1T-titanium diselenide (P-3m1, No. 164) by r2SCAN → calculated electronic band gap 0.0 eV; vs experiment: band gap 0.07 eV (1T, normal state (1x1x1), 300 K, earlier equilibrium experiments)